Simulation summary

When zinc-blende ZnS (space group F-43m) is calculated with r2SCAN, the volume is 20 Å³/atom. Measurements on it find a volume of 19.78 Å³/atom (diffraction).
When omega-titanium is calculated with GFN1-xTB (tight binding), the energy relative to the hcp structure is 151.8 meV/atom.
When Ga2ScInN4 (space group P4mm) is calculated with HSEsol, the computed band gap is 1.8 eV.
We ran PBE on wurtzite aluminum nitride (space group P6_3mc) (+1.5% biaxial strain in the (0001) plane) and found that its computed smallest direct gap is 3.755 eV. As measured, unstrained AlN (2H, P63mc) has a band gap of 6.2 eV (direct).